| Compound | Symmetry | expt. | Method | Remark | Result |
|---|---|---|---|---|---|
| Bi5TiAc3 | P63/mcm | - | PBEsol, quasi-harmonic to first order | - | orientationally averaged linear TEC α at T = 300 K (GGA-PBEsol) 14.0 ppm/K; average linear thermal expansion coefficient from 300 to 1000 K calculated with PBEsol 14.1 ppm/K; thermodynamic Gruneisen parameter γth from PBEsol at T = 300 K 1.74; thermal pressure coefficient αK_T at 300 K (PBEsol) 2.30 MPa/K |
| LiCuAl | P-62m | - | PBEsol, Reuss's bound at 300 K | - | PBEsol Reuss bulk modulus KR at 300 K 68 GPa |
| AuCuH2S2 | P2/c | - | r2SCAN, of the electrons alone | - | optical birefringence 0.528; n 2.395 |
| L12 Al3Hf | - | - | phonons alone in PBEsol, at 300 K | - | electron MFP at 300 K 11.8 nm |
| Mg3Ca4H14 | P-62m | - | hybrid DFT (HSE06) | - | calculated smallest direct gap 4.29 eV |
| MoAsTe | R-3m | - | hybrid DFT (HSE06) | - | calculated smallest direct gap 1.20 eV |
| Sn2MgCaO6 | R3 | - | DD-r2SCANH with spin-orbit coupling | - | calculated electronic band gap 5.8 eV |
| AuLaSb2 | P4/nmm | volume 25.66 Å³/atom (diffraction) | DFT (r2SCAN) | - | mean atomic volume 26 A^3/atom |
| RuWY2B4 | P21/m | - | r2SCAN, from the Fermi surface | - | mean plasma energy ħω_p 1.86 eV |
| AuK3Te2 | C2/c | - | r2SCAN+rVV10 | - | D_calc 4.16 g cm⁻³; crystal binding energy relative to isolated atoms 2.87 eV atom⁻¹ |
| Na5LiBi2 | R-3m | - | r2SCAN+rVV10 | - | mean atomic volume 26 A^3/atom |
| NaC4N3 | P6322 | - | DFT (r2SCAN) | - | mean atomic volume 15 A^3/atom |
| antiperovskite InSc3B | - | - | anisotropic Eliashberg theory in PBEsol | - | Tc obtained by solving the anisotropic Eliashberg equations 5.7 K |
| K4Cu3Sn20 | R3 | - | DFT (PBEsol) | - | D_calc 5.37 g cm⁻³; Fermi-level density of states 0.34 per eV per atom |
| Sr2Cu2O5 | Pbam | - | DFT (r2SCAN) | - | ⟨σ_abs⟩/V over the 400–700 nm band for a small sphere in H₂O 44.8 μm² per μm³ |
| LiNa2I5 | P-3m1 | - | r2SCAN+rVV10 | - | D_calc 4.01 g cm⁻³; energy relative to competing phases 44 meV atom⁻¹; crystal binding energy relative to isolated atoms 2.43 eV atom⁻¹ |
| MgLi2O2 | P-3m1 | - | DFT (r2SCAN) | without LO-TO splitting | highest phonon wavenumber at q = 0 (without LO–TO splitting) 627 cm^-1 |
| AlRe2Si | P4mm | - | anisotropic Eliashberg theory in PBEsol | - | Tc obtained by solving the anisotropic Eliashberg equations 0.8 K |
| Ca2C | P4/mmm | - | linear response in r2SCAN | - | EPC constant λ 0.23 |
| SnTe | Cmc21 | - | r2SCAN+rVV10 | - | calculated Kane parameter Ep for the transition across the lowest direct bandgap 2.83 eV |
| TlSbS2 | P4122 | - | DFT (r2SCAN) | - | me* 0.31 m₀ |
| CuPtSi | Pnma | - | DFT (r2SCAN) | - | logarithmic average phonon frequency ω_log in r2SCAN 11.4 meV; intrinsic London penetration depth calculated with r²SCAN 49 nm; ξ0 (clean limit, r2SCAN) 1213 nm; r2SCAN product λ⟨ω²⟩ of EPC constant and mean square phonon frequency 170 meV² |
| AcPdSn | Pnma | - | DFT (r2SCAN) | - | mean atomic volume 26 A^3/atom |
| CuScSi | Cmcm | CuScSi (TiNiSi type, Pnma): density 4.81 g/cm³ (X-ray density, X-ray diffraction) | DFT (r2SCAN) | - | D_calc 4.80 g cm⁻³; energy relative to competing phases 224 meV atom⁻¹; crystal binding energy relative to isolated atoms 4.67 eV atom⁻¹; Fermi-level density of states 0.37 per eV per atom |